LDA+SOC predicts that chalcopyrite cadmium tin phosphide has a computed energy band gap of 0.18 eV. In the lab, it shows a band gap of 1.17 eV (chalcopyrite, 298 K, direct).
r²SCAN gives Mg₅ZnTe₆ in P3̄1m, #162 (uniaxially strained by -1% along [0001]) a computed energy band gap of 0.24 eV.
GW (G0W0@r²SCAN) gives Rh2O3(II)-type gallium(III) oxide (uniaxially strained by -1% along [001]) a computed energy band gap of 4.67 eV. In the lab, unstrained Ga2O3 (C2/m) shows a band gap of 4.98 eV.
HSE12s predicts that Rh₃PtAl₄ in Pmmm, #47 has a computed energy band gap of 0.00 eV.
HSE gives ThTlInF₆ in P6̄, #174 a computed energy band gap of 3.36 eV.
LAK predicts that Cu2CaGeSe4 in I-42m has a computed energy band gap of 1.22 eV.
DSH gives Li₂ScO₂F in P3̄m1, #164 a computed energy band gap of 7.89 eV.
PBE0@PBE gives GaBNP in P3m1 (-1.2% biaxial strain in the (0001) plane) a computed energy band gap of 2.06 eV.
HSE predicts that zinc silicon nitride in R3̄m, #166 (uniaxially strained by +1% along [112̄0]) has a computed energy band gap of 3.58 eV.
r²SCAN+D3(BJ) predicts that Hf₂PtSe₂S₂Te₂ in Cm, #8 has a computed energy band gap of 0.20 eV.
QSGW predicts that wurtzite gallium phosphide (under biaxial strain of -2.25% in the (112̄0) plane) has a computed energy band gap of 1.93 eV. As measured, GaP (P63mc) has a band gap of 2.19 eV (nanostructure, film, 10 K, photoluminescence excitation).
MS0 predicts that In2ZrF6 in P-3m1 has a computed energy band gap of 3.29 eV.
r²SCAN gives BaZrTe3 in Cmmm a computed energy band gap of 0.00 eV.
GGA-PBEsol predicts that Ca₆Ni₃PdRh₂ in Immm, #71 has a computed energy band gap of 0.00 eV.
r²SCAN gives SnSTe in I2₁2₁2₁, #24 (ε = -3% along [100], all other strain components zero) a computed energy band gap of 1.12 eV.
HSE predicts that IrGa in Pnma, #62 has a computed energy band gap of 0.00 eV.
vdW-DF-C09 predicts that Hf₂SnS₄Se₂ in Cm, #8 has a computed energy band gap of 0.62 eV.
r²SCAN predicts that Sc₂InGaN₄ in R3m, #160 has a computed energy band gap of 1.41 eV.
AM05 predicts that Ba₂BeN₂ in I4/mmm, #139 has a computed energy band gap of 0.78 eV.
PBEsol+DMFT gives WNb₂Al in P4/mmm, #123 a computed energy band gap of 0.00 eV.
HISS predicts that tetragonal SrHfO3 in I4/mcm (+4.5% biaxial strain in the (100) plane, other dimensions held) has a computed energy band gap of 6.06 eV. In experiments on unstrained SrHfO3 (cubic perovskite, Pm-3m), the band gap is 6.1 eV.
HSE gives K2YBiSeS3 in Pm a computed energy band gap of 2.71 eV.
WC gives AlScIn₂N₄ in Cmmm, #65 a computed energy band gap of 1.00 eV.
r²SCAN predicts that La₂Ti₂SiO₉ in C2/m, #12 has a computed energy band gap of 3.10 eV.